DFT results

Formula & Space group & System & Functional & Atomic volume [Å³/atom] & measured \\
\hline
PbHg3ZnTe5 & R3m & - & SOGGA11 & 39.4 & - \\
CaPdGa₂Sn & I4mm & - & PET-OMat-S (machine-learned potential) & 21.9 & - \\
Ra₂LuBiO₆ & Fm3̄m & - & DFT-PBEsol & 15.8 & - \\
Sr₂GaNbO₆ & Fm3̄m & - & MACE-MPA-0+D3(BJ) (machine-learned potential) & 12.5 & - \\
CaNiSi2 & R-3m & - & MACE-MPA-0 (machine-learned potential) & 17.3 & - \\
δ′-niobium mononitride & - & - & DFT-PBEsol & 10.4 & volume 10.55 Å³/atom (diffraction) \\
Ti & P6/mmm & - & HISS & 16.8 & Ti (P63/mmc): volume 17.66 Å³/atom (diffraction) \\
ordered Cd₀.₇₅Hg₀.₂₅S & R3m & - & PET-MAD-S 1.6 (machine-learned potential) & 25.6 & - \\
PdPtAuCu2 & Cm & at 5 GPa & EAM (force field) & 13.5 & - \\
RbMoSeO₆ & P312 & - & DFT-r2SCAN & 15.8 & - \\
B₂NP & P3m1 & +1% (101̄0) biaxial strain & DFT-r2SCAN & 8.9 & - \\
Ga₅N₂P₃ & Imm2 & - & DFT-PBEsol & 16.2 & - \\